Computed values

A neutral vacant Cu site (Vac_Cu) in 2H-copper indium oxide [P6_3/mmc] (supercell of 32 atoms) was studied in PBEsol, where its maximum local spin moment equals 0.129 μB.
Experimentally, CuCrS2 (R3m) has an ordered moment of 2.37 μB (for Cr, by neutron diffraction). CuCrS2 (copper chromium disulfide) [R3m] was studied in vdW-DF2, where its maximum local spin moment equals 2.961 μB.
Experiment gives NiWO4 (P2/c) an ordered moment of 2.25 μB (single crystal, for Ni, single-crystal neutron diffraction). Within LDA, wolframite-type nickel tungsten oxide is found to have a maximum local spin moment of 1.484 μB.
The (0 0 1) surface of orthorhombic yttrium orthochromite (d_slab = 10.4 Å) was studied in LDA (remark: not the ground state), where its maximum local spin moment equals 2.908 μB.